Simulation summary

Q: What does r²SCAN give for Sb substituting for Ge in CaSiGe (R3m, No. 160) (25% Sb substitution)?
A: The lattice constant a is 3.933 Å, the lattice constant c is 16.04 Å, the mean distance from the doped site to its 3 nearest neighbours is 2.655 Å and the change in volume per atom is 3.118 %.

Q: What does PBE+D3(BJ) give for P substituting for S (site 1 of 4) in HfSnS4 (P3m1, No. 156) (1/16 substitution)?
A: The lattice constant a is 3.633 Å, the lattice constant c is 11.49 Å, the mean distance from the doped site to its 3 nearest neighbours is 2.569 Å and the change in volume per atom is -1.591 %.

Q: What does PBE give for P substituting for C (next to 3 Nb and 3 Ta) in ordered Ta0.5Nb0.5C (P-6m2, No. 187) (6.25% P doping, +1.5% biaxial strain in the (0001) plane)?
A: The lattice constant a is 3.101 Å, the lattice constant c is 11.57 Å, the mean distance from the doped site to its 6 nearest neighbours is 2.439 Å and the change in volume per atom is 1.218 %.

Task: estimate the r²SCAN result for N substituting for O (site 5 of 5) in MgZn4O5 (Cm) (6.67% N).
Answer: lattice constant a 10.69 Å, lattice constant b 3.217 Å, lattice constant c 7.885 Å, mean distance from the doped site to its 4 nearest neighbours 1.946 Å and change in volume per atom 0.000 %

Task: estimate the PBEsol result for vanadium dioxide (Pnma, No. 62).
Answer: lattice constant a 5.865 Å, lattice constant b 3.795 Å and lattice constant c 8.380 Å

Task: estimate the PBE result for HfO2 (P42/nmc).
Answer: lattice constant a 3.604 Å and lattice constant c 5.264 Å

Task: estimate the PBE result for CuPt-ordered InGaSb2 (R3m).
Answer: lattice constant a 4.543 Å and lattice constant c 22.35 Å

Task: estimate the PBEsol result for Zr4Al2CN (P-3m1).
Answer: lattice constant a 3.263 Å and lattice constant c 14.36 Å

Task: estimate the PBE result for titania (Pnma, No. 62).
Answer: lattice constant a 5.986 Å, lattice constant b 3.776 Å and lattice constant c 9.061 Å

Q: What does PBEsol give for NbNi3 (Pmmn, No. 59)?
A: The lattice constant a is 4.195 Å, the lattice constant b is 5.047 Å and the lattice constant c is 4.496 Å.
In experiments on NbNi3 (Pmmn), a = 4.26, b = 5.116, c = 4.565 Å (diffraction, on the paper's own axes).

Task: estimate the PBEsol result for Sb substituting for Ge (site 1 of 2) in MgZnGe2O6 (R3, No. 146) (1/8 substitution).
Answer: lattice constant a 5.039 Å, lattice constant c 13.89 Å, mean distance from the doped site to its 6 nearest neighbours 2.066 Å and change in volume per atom 3.244 %

Task: estimate the r²SCAN result for ordered Ga0.875Al0.125As (Pm, No. 6).
Answer: lattice constant a 6.589 Å, lattice constant b 7.990 Å and lattice constant c 6.920 Å